| compound | space group | case | theory | remark | calculated band gap E$_g$ [eV] | observed |
|---|---|---|---|---|---|---|
| GaKSSe | R3m | on the lattice of TlGaSSe | rev-vdW-DF2 | - | 0.0 | - |
| tetragonal Mn2C | #140 | - | hybrid DFT (HSE06) | doubtful: it relaxed to a cell whose proportions differ from the given one's by over 8% | 0.0 | - |
| Hf$_2$S$_2$SeTe$_3$Zr | Cm | - | HSE06+D3(BJ) | - | 0.0 | - |
| AgAlMgTe$_3$ | Cm | - | hybrid DFT (HSE06) | - | 1.6 | - |
| Sr2SiGeO6 | Fm-3m | - | DFT (r2SCAN) | - | 2.1 | - |
| AgSeO3 | P21/m | - | HISS | - | 3.3 | - |
| CaFeO$_8$S$_2$ | C2/m | - | B3LYP | - | 4.0 | - |
| Hg$_2$I$_2$P | P$\bar{1}$ | - | r²SCAN+D3(BJ) | - | 1.8 | - |
| C$_2$Hf$_3$O | P$\bar{3}$m1 | - | hybrid DFT (HSE06) | - | 0.0 | - |
| C$_2$CsPtRb | P3m1 | - | GW (G0W0@r²SCAN) | - | 2.0 | - |
| Si$_3$Sn | Pmmn | -1.5% biaxial strain in the (010) plane | evGW0@r²SCAN | - | 0.7 | - |
| Al$_3$InP$_4$ | P3m1 | - | rSCAN | - | 1.8 | - |
| CdLiN | R3m | - | DFT-PBEsol | - | 0.0 | - |
| H$_4$K$_3$Pd$_2$Rb | Amm2 | - | DD-RSH-CAM | - | 2.0 | - |
| ZnHfN2 | P3m1 | at 5 GPa | DFT-PBEsol | - | 2.3 | - |
| Mn$_3$Pt | Pm$\bar{3}$m | +3% biaxial strain in the (110) plane | PBEsol+DMFT | - | 0.0 | unstrained Mn3Pt (cubic L1_2, Pm-3m): band gap 0 eV (metallic, no gap) |
| Ti3ZnC | P63/mmc | - | rMS-RPBEl | - | 0.0 | - |
| Co$_2$Si$_3$W | P$\bar{4}$m2 | - | optB86b-vdW | doubtful: the gap is so narrow that the bands may be crossed or inverted | 0.1 | - |
| KNaO$_6$Ta$_2$ | Fm$\bar{3}$m | - | DFT (LDA) | - | 2.1 | - |
| SnNI | P4/nmm | on the lattice of CeNI | HSE06+D3(BJ) | - | 0.0 | - |
| AgBiSSe | P3m1 | - | DFT (r2SCAN) | - | 0.6 | - |
| KCdSb | P63/mmc | - | r²SCANh | - | 0.9 | - |
| Al$_2$BiLaO$_6$ | Imm2 | +3% uniaxial strain along [100], other dimensions held | hybrid DFT (HSE06) | - | 4.8 | - |
| CoInSi | P21/m | +3% biaxial strain in the (010) plane, other dimensions held | vdW-DF3-opt2 | - | 0.0 | - |